crystal & symmetry & case & method & remark & maximum zone-center phonon frequency (no LO-TO splitting) [cm-1] & expt. \\
\hline
La-Zr-Ir compound LaZr$_{2}$Ir$_{2}$ & I4/mmm & pressure: 1 GPa & HSE06 hybrid DFT & without LO-TO splitting & 230 & - \\
Ge$_{4}$Si$_{2}$Ta$_{3}$ & C222 & - & PET-MAD-S 1.6 (machine-learned potential) & without LO-TO splitting & 358 & - \\
lanthanum silver indium oxide LaAg$_{2}$InO$_{4}$ & P-3m1 & - & PET-OMAD-S+D3(BJ) (machine-learned potential) & without LO-TO splitting & 653 & - \\
ordered Ga$_{0.4}$Al$_{0.6}$As & C2 & - & r2SCAN meta-GGA & without LO-TO splitting & 360 & - \\
GaO$_{3}$Si & P-31m & +2.25% shear deformation between [0001] and [11-20] & r2SCAN+D4 & without LO-TO splitting & 836 & - \\
H4NF & P-43m & +3% shear strain between [110] and [001] & SevenNet-0 (machine-learned potential) & without LO-TO splitting & 3090 & unstrained H4NF (P63mc): highest zone-centre phonon = 2876 cm⁻¹ (powder, Raman spectroscopy) \\
BrCl$_{2}$HRb$_{4}$ & P2/m & -0.5% uniaxial strain parallel to [100] & HSE06 hybrid DFT & without LO-TO splitting & 435 & - \\
AsBi$_{3}$Se$_{2}$Te$_{4}$ & Cm & - & rVV10 & without LO-TO splitting & 166 & - \\
cesium gold iodide Cs$_{3}$Au$_{2}$I & Immm & - & DFT-LDA & without LO-TO splitting & 110 & - \\
Ti-Cu-In compound TiCuIn & P6$_{3}$/mmc & - & DFT (PBEsol) & without LO-TO splitting & 247 & - \\
GeO$_{4}$Zr & Cmmm & - & rigid-ion Morse (force field) & without LO-TO splitting & 956 & GeO4Zr (I41/a): highest zone-centre phonon = 802 cm⁻¹ (powder, Raman spectroscopy) \\
GeIO$_{6}$Sc & P312 & - & DFT (PBEsol) & without LO-TO splitting & 619 & - \\